Crystal & Symmetry & Case & Theory & Remark & Result & lab value \\
\hline
phenacite-type dilithium tungstate & - & - & r²SCAN & - & unit-cell parameter a 14.365 Å; c lattice constant 9.573 Å & a = 14.361, c = 9.602 Å (phenakite type, single crystal, X-ray diffraction) \\
spinel Er₂CdS₄ & - & - & revTPSS & 4f levels left out & calculated direct gap Eg^dir 1.22 eV & optical gap = 1.8 eV (spinel, approximate, optical absorption) \\
Ba₂YGaTe₅ & #36 & - & LAK & - & cell volume per atom 38.3 Å³/atom & volume = 34.73 Å³/atom (153 K, diffraction) \\
Co2B & I4/mcm & - & vdW-DF2 & - & local spin moment on Co 1.11 μB & ordered moment = 0.81 μB (single crystal, for Co, magnetometry) \\
BaIn₂O₄ & #14 & - & r²SCAN+rVV10 & - & unit-cell parameter a 10.377 Å; cell length b 5.828 Å; c lattice constant 14.414 Å; interaxial angle β 109.94 deg & - \\
zircon-type LuPO4 & I41/amd & - & HSEsol & - & calculated direct gap Eg^dir 8.07 eV & optical gap = 8.6 eV (host exciton creation energy) \\
Be3Al2Si6O18 & P6/mcc & on the r2SCAN structure & r²SCAN with independent particles and HSE06's gap & - & high-frequency relative permittivity 2.36 & - \\
neodymium gallium oxide & #62 & - & r²SCAN0 & the highest of several in any direction & LO phonon frequency at Γ 681 cm⁻¹ & - \\
rock-salt LaS & Fm-3m & - & B3LYP & - & incompressibility 78 GPa & bulk modulus = 89 GPa \\
thallium vanadium sulfide & #217 & - & PBE0 & - & calculated E_gap 3.62 eV & optical gap = 1.8 eV (optical transmittance edge) \\
β-pyrochlore CsOs₂O₆ & - & - & GGA-PBEsol & - & cell volume per atom 14.4 Å³/atom & - \\
WAl4 & Cm & - & r²SCAN+D4 & - & net magnetic moment μ 0.00 Bohr magnetons per atom & - \\
calcite-type vanadium(III) borate & - & - & vdW-DF-cx & - & calculated E_gap 0.00 eV & - \\
hexaindium heptasulfide & #11 & geometry optimized with r2SCAN & DD-RSH-CAM with spin-orbit coupling & - & calculated direct gap Eg^dir 0.93 eV & band gap = 0.75 eV (intrinsic dark conductivity) \\
fluorite europous fluoride & - & - & BLYP & - & incompressibility 63 GPa & bulk modulus = 64.4 GPa (fluorite, single crystal, 300 K, adiabatic, from single-crystal constants, ultrasonic pulse) \\
Ba₂B₁₀O₁₇ & #2 & - & vdW-DF-cx & - & unit-cell parameter a 6.722 Å; cell length b 9.816 Å; c lattice constant 9.970 Å; unit cell angle ∠(b, c) 77.28 deg; interaxial angle β 83.44 deg; interaxial angle gamma 73.69 deg & - \\
Ba₂YInSe₅ & #36 & - & r²SCANh & - & unit-cell parameter a 4.283 Å; cell length b 18.996 Å; c lattice constant 13.431 Å & a = 4.252, b = 18.74, c = 13.271 Å (153 K, diffraction, on the paper's own axes) \\
Zr₅Ge₃ & #193 & - & rev-vdW-DF2 & - & unit-cell parameter a 8.060 Å; c lattice constant 5.589 Å & a = 7.99, c = 5.59 Å (D8_8) \\
rock-salt ytterbium(II) selenide & #225 & structure from r2SCAN with the rVV10 vdW correction & HSE06 with spin-orbit coupling & - & calculated E_gap 0.31 eV & band gap = 1.35 eV (lower end of a quoted experimental range) \\
cubic CaTiO3 & Pm-3m & - & vdW-DF2 & - & E_form -3.43 eV/atom & CaTiO3 (Pnma): formation enthalpy = -1660.6 kJ/mol, or -3.4422 eV/atom (298 K) \\
rutile tin(IV) oxide & - & - & LDA & - & static dielectric constant κ 12.0 & static permittivity = 14 (cassiterite, natural mineral, dielectric-liquid separation method) \\
zircon-type neodymium orthovanadate & - & - & BLYP & - & cell volume per atom 15.3 Å³/atom & volume = 14.39 Å³/atom (diffraction) \\
K2AgIn3Se6 & C2/c & on the r2SCAN+rVV10 structure & G0W0 and the Wannier-Mott model, for the lowest exciton, which may be dark or indirect & with the binding by the Wannier–Mott model & calculated optical (excitonic) gap 2.44 eV & - \\
palladium ditelluride & #164 & - & SCAN & - & calculated E_gap 0.00 eV & band gap = 0 eV (a metal, no gap) \\